DFT results

Sc2SbSe (Pnma)
functional: r2SCAN
bulk modulus B0: 76 GPa

Hf2B3 (Cmcm)
functional: r2SCAN+rVV10
bulk modulus B0: 234 GPa

CsIO3 (R3m)
functional: r2SCAN
bulk modulus B0: 23 GPa

LaInS3 (Pnma)
functional: r2SCAN
bulk modulus B0: 80 GPa

Ni2Ir13 (P-1)
functional: r2SCAN
bulk modulus B0: 349 GPa

monoclinic Ga2S3 (Cc)
functional: r2SCAN+rVV10
bulk modulus B0: 42 GPa
experimental value: bulk modulus 47 GPa (powder, high-pressure X-ray diffraction)

Ti3Si2 (P4/mbm)
functional: r2SCAN+rVV10
bulk modulus B0: 155 GPa

YHf3N4 (C2/m)
functional: r2SCAN
bulk modulus B0: 249 GPa

NaSc(SO4)2 (C2/m)
functional: r2SCAN+rVV10
bulk modulus B0: 42 GPa

Y4Co4Ga (C2/m)
functional: r2SCAN
bulk modulus B0: 79 GPa

AgCu8Mg16In7Se32 (P1)
functional: r2SCAN+rVV10
bulk modulus B0: 55 GPa

ScTaO4 (C2/m)
functional: r2SCAN
bulk modulus B0: 160 GPa

Cs5Bi4 (C2/m)
functional: r2SCAN+rVV10
bulk modulus B0: 13 GPa

Zn2TeSe (I-42d)
functional: r2SCAN
bulk modulus B0: 57 GPa

Cu8Ga7TcO16 (P1)
functional: r2SCAN
bulk modulus B0: 106 GPa

Ni3RhGe4 (Pm)
functional: r2SCAN
bulk modulus B0: 157 GPa

Na2Zn3 (R-3m)
functional: r2SCAN
bulk modulus B0: 27 GPa

PrScGe (I4/mmm)
functional: r2SCAN
bulk modulus B0: 69 GPa

MnFe6Al5 (Cmmm)
functional: r2SCAN
bulk modulus B0: 99 GPa

ThPd (Pnma)
functional: r2SCAN
bulk modulus B0: 106 GPa

MnCo5Ga4 (R-3m)
functional: r2SCAN
bulk modulus B0: 181 GPa

alpha-Ga2O3 (R-3c)
functional: r2SCAN+rVV10
bulk modulus B0: 240 GPa
experimental value: bulk modulus 220 GPa (powder, synchrotron X-ray diffraction in a diamond-anvil cell)

BiTiNbO6 (P1)
functional: r2SCAN
bulk modulus B0: 118 GPa

T2-V5SiB2
functional: r2SCAN
bulk modulus B0: 240 GPa